Simulation summary

r2SCAN+D3(BJ) run on Cu2Al3 in No. 164, tin dopant on an aluminum site (11-fold site), dopant: Sn, 16.7% finished: DOS within ~0.4 eV of EF = 0.310 states/eV per atom
DFT (PBEsol) run on InGaAlAs3 (10-10) in No. 186, 3.5 Å thick layer finished: ionization energy = 5.1 eV
DFT (PBE) run on Cu2NiSn in No. 40 finished: volume = 14 Å3/atom [experimental value: Cu2NiSn (Fm-3m): volume = 13.26 Å³/atom (diffraction)]
WC run on InGaBi2 (001) in No. 115, 14.4 Å thick layer (remark: doubtful) finished: DOS within ~0.2 eV of EF = 0.284 states/eV per atom
SevenNet-0 (machine-learned potential) run on Hf2Ti2NbC3N2 in No. 44 finished: transverse acoustic velocity vT in polycrystalline form = 3.928 km s⁻¹, Debye temperature from elastic constants = 582.9 K
DFT (PBEsol) run on spinel CdIn2O4 in No. 227 finished: longitudinal sound velocity vl (polycrystalline) = 5.315 km s⁻¹, transverse acoustic velocity vT in polycrystalline form = 2.483 km s⁻¹, Debye temperature from elastic constants = 344.1 K
RPBE run on HfTiSi2 in Pmc21 (remark: doubtful: it includes the strain energy of another functional's geometry) finished: formation energy per atom = -0.7 eV/atom
DFT (PBE) run on scheelite HfGeO4 (001), 5.3 Å thick layer finished: E_vac − E_CBM = 4.1 eV